La1 O1 S1 (space group Cmce), +1.5% uniaxial deformation along [100] / r²SCAN / volume 20 Å³ per atom [experiment: unstrained La1 O1 S1 (Cmce): volume = 19.43 Å³/atom (diffraction)]
Hf4 N5 Nb1 (space group I4/mmm) / PET-OMat-S (machine-learned potential) / volume 12 Å³ per atom
Co2 Mn1 Pd1 (space group P21/m) / GGA-PBEsol / volume 12 Å³ per atom
Au1 Cu2 Ni3 Sn2 (space group Pm), (001) plane strained biaxially by -1.2% / PET-OMat-S (machine-learned potential) / volume 14 Å³ per atom
matlockite-type BaFCl (space group P4/nmm) / PBE+D3(BJ) / volume 23 Å³ per atom [experiment: volume = 23.56 Å³/atom (diffraction)]
Cr1 N2 Ti1 (space group P-3m1) / PET-OMat-S (machine-learned potential) / volume 9 Å³ per atom
Hf2 O8 Sn1 Zr1 (space group Cmmm), at 1.5 gigapascals / PET-OMat-S (machine-learned potential) / volume 13 Å³ per atom
Cd1 Se1 (space group Fm-3m) / PET-OMAD-S (machine-learned potential) / volume 22 Å³ per atom [experiment: Cd1 Se1 (P63mc): volume = 28.05 Å³/atom (diffraction)]
Cd1 Mg2 O4 Zn1 (space group P4/mmm), -2% uniaxial deformation along [110] / GGA-PBE / volume 11 Å³ per atom
In1 O9 P3 (space group Cc) / SevenNet-0 (machine-learned potential) / volume 14 Å³ per atom [experiment: volume = 13.12 Å³/atom (diffraction)]
CdZnSe2 (space group R3m), +2% biaxial strain in the (0001) plane / PBE+D3(BJ) / volume 26 Å³ per atom
ordered Sc0.6In0.4N (space group I4/mmm) / GGA-PBEsol / volume 12 Å³ per atom
Al1 Nb1 (space group Cmme) / r²SCAN / volume 17 Å³ per atom
O4 Ru1 W1 (space group Cmmm) / PET-OMAD-S (machine-learned potential) / volume 11 Å³ per atom
Pt1 Se4 Zr1 (space group P2/m), +3% uniaxial deformation along [100] / PBE+D3(BJ) / volume 23 Å³ per atom
La1 O4 Ta1 (space group P2/c) / SevenNet-0 (machine-learned potential) / volume 14 Å³ per atom [experiment: La1 O4 Ta1 (Cmc21): volume = 13.70 Å³/atom (diffraction)]